TiYSc₂O₆ (R32, no. 155), 5 GPa; DFT-PBE; average volume per atom: 12 Å3/atom
Ga₃AlN₂P₂ (Cmm2, no. 35); DFT-PBEsol; average volume per atom: 15 Å3/atom
CrBiMoSb₃ (Pm, no. 6), uniaxial strain ∥ [100]: -2.4%; PW91 (remark: doubtful); average volume per atom: 25 Å3/atom
PbFCl-type BaFBr, uniaxial strain ∥ [110]: -1.2%; PET-OMat-S (machine-learned potential); average volume per atom: 26 Å3/atom [expt.: unstrained BaFBr (P4/nmm): volume 25.20 Å³/atom (diffraction)]
TaSiC₂ (P3m1, no. 156), biaxial ε∥ = +1%, (0001) plane; AM05; average volume per atom: 12 Å3/atom
HgZnSeTe (P3m1, no. 156); DFT-PBE; average volume per atom: 30 Å3/atom
YNi₂Si₂ (I4/mmm, no. 139), biaxial ε∥ = +1.5%, (001) plane; DFT-PBEsol; average volume per atom: 15 Å3/atom [expt.: unstrained YNi2Si2 (I4/mmm): volume 14.97 Å³/atom (diffraction)]
B6O (R-3m); PET-MAD-S 1.6+D3(BJ) (machine-learned potential); average volume per atom: 7 Å3/atom [expt.: volume 7.34 Å³/atom (diffraction)]
InGa₂BN₄ (P3m1, no. 156), 12 GPa; DFT (r2SCAN); average volume per atom: 10 Å3/atom
CuAlTi2O6 (R3); DFT (r2SCAN); average volume per atom: 10 Å3/atom
MoCrC₂ (P-3m1, no. 164); DFT-PBE; average volume per atom: 10 Å3/atom
cadmium germanium nitride (P3m1, no. 156); DFT-PBEsol; average volume per atom: 13 Å3/atom
Lu2O3 (P-3m1); PBEsol+D3; average volume per atom: 12 Å3/atom [expt.: Lu2O3 (I213): volume 13.94 Å³/atom (diffraction)]
Pb₂FeNbO₆ (P4/mmm, no. 123); DFT-PBEsol (remark: doubtful); average volume per atom: 12 Å3/atom
PtSn₄ (Ccce, no. 68), biaxial ε∥ = +1%, (001) plane; MACE-MPA-0 (machine-learned potential); average volume per atom: 25 Å3/atom [expt.: unstrained PtSn4 (Ccce): volume 23.39 Å³/atom (diffraction)]
RbScTiO₄ (I4mm, no. 107); DFT-PBEsol; average volume per atom: 15 Å3/atom
B2 AuMg (Pm-3m, no. 221); MS2; average volume per atom: 17 Å3/atom [expt.: volume 17.48 Å³/atom (diffraction)]
GaAl2BN4 (Cm); MACE-MPA-0 (machine-learned potential); average volume per atom: 10 Å3/atom
Ba₂CaOsO₆ (Fm-3m, no. 225), 3 GPa; DFT (r2SCAN); average volume per atom: 14 Å3/atom [expt.: Ba2CaOsO6 (Fm-3m) at ambient pressure: volume 14.60 Å³/atom (diffraction)]
Al₃GaSe₆ (R3, no. 146); DFT-PBEsol; average volume per atom: 21 Å3/atom
hexagonal molybdenum phosphide, biaxial ε∥ = -1%, (10-10) plane; DFT (r2SCAN); average volume per atom: 14 Å3/atom [expt.: unstrained MoP (P-6m2): volume 14.35 Å³/atom (diffraction)]
AlGe₂TaO₆ (Fm-3m, no. 225), 7.5 GPa; DFT (LDA); average volume per atom: 11 Å3/atom
LN (C2/m, no. 12); DFT-PBEsol; average volume per atom: 12 Å3/atom [expt.: LiNbO3 (R3c): volume 10.63 Å³/atom (293 K, diffraction)]
CoCuAl₂ (P4/mmm, no. 123); DFT-PBE; average volume per atom: 12 Å3/atom